At the PBEsol level, Al2 S1 Se1 (space group Pmn21) shows a static εr of 9.5. At the PBE level, zinc-blende BP (space group F-43m) shows a static εr of 9.3. Measurements on it find a static permittivity of 11. According to PBEsol, TaNbV2O10 (space group Pm) (+2.4% biaxial strain in the (100) plane) has a static εr of 82.0. According to PBEsol, Mg2 Na4 S3 Se1 (space group Fmm2) has a static εr of 6.8. According to PBEsol, Al3PAs2 (space group Imm2) has a static εr of 11.2. According to PBEsol, Sr2InTaO6 (space group I4/m) has a static εr of 27.3. According to PBEsol+D3(BJ)-ATM, ThO2 (space group Fm-3m) (-2% biaxial strain in the (001) plane) has a static εr of 17.9. As measured, unstrained ThO2 (Fm-3m) has a static permittivity of 18.9 (low-frequency dielectric measurement). At the PBEsol level, C2 Si1 Zr1 (space group P63mc) (+3% biaxial strain in the (0001) plane, other dimensions held) (remark: doubtful) shows a static εr of 19.5. At the PBEsol level, In1 N3 Sc1 Y1 (space group I4mm) (remark: doubtful) shows a static εr of 79.8. At the PBEsol level, K1 O3 Ta1 (space group Pm-3m) (remark: doubtful) shows a static εr of 265.2. Experimentally, K1 O3 Ta1 (Pm-3m) has a static permittivity of 242 (298 K, at 200 kHz). At the PBE level, As1 Ga2 P1 (space group Cm) (remark: doubtful) shows a static εr of 14.9. At the PBE level, cubic BaZrO3 (space group Pm-3m) (+1.6% biaxial strain in the (110) plane) (remark: doubtful) shows a static εr of 134.9. Experiment gives unstrained BaZrO3 (cubic perovskite, Pm-3m) a static permittivity of 43. At the r2SCAN level, wurtzite CdS (space group P63mc) shows a static εr of 8.9. In experiments on CdS (P63mc), the static permittivity is 9.02 (single crystal, 300 K, component for shear acoustic mode). According to r2SCAN, Al3 N4 Sc1 (space group Pm-3m) (at 8 GPa) has a static εr of 29.2. Experiment gives Al0.75Sc0.25N (wurtzite, P63mc) a static permittivity of 12.5 (film, along c, impedance spectroscopy). According to PBEsol, Al2 As1 Ga2 P3 (space group Amm2) (+1.8% shear strain between [001] and [010]) has a static εr of 12.0. At the PBE level, Mg2 S1 Te2 Zn1 (space group P3m1) (remark: doubtful) shows a static εr of 11.6. According to LDA, Br1 Rb1 (space group Pm-3m) (+2% biaxial strain in the (001) plane, other dimensions held) has a static εr of 7.6. Experimentally, unstrained Br1 Rb1 (Fm-3m) has a static permittivity of 5 (at 2 MHz). According to PBEsol, YGaAl2N4 (space group P-42m) (on the lattice of ScGaAl2N4) has a static εr of 10.4. At the PBEsol level, Al4 As1 Sb3 (space group I-42m) (-2.4% biaxial strain in the (001) plane) (remark: doubtful) shows a static εr of 12.9. According to PBE, Mg4 N4 Zr1 (space group P-43m) (+1.5% biaxial strain in the (001) plane) has a static εr of 12.8. At the PBEsol level, 4H-SiC (space group P63mc) (+3% biaxial strain in the (0001) plane) shows a static εr of 10.9. In the lab, unstrained SiC (4H, P63mc) shows a static permittivity of 10. At the PBE level, Ga1 N2 Sc1 (space group R-3m) (remark: doubtful) shows a static εr of 226.9. At the PBEsol level, Cs1 F3 Zn1 (space group Pm-3m) shows a static εr of 10.4. According to LDA, Al1 As1 (space group F-43m) (on the lattice of AlP) has a static εr of 10.6. Experimentally, unstrained Al1 As1 (zincblende, F-43m) has a static permittivity of 10.1 (300 K).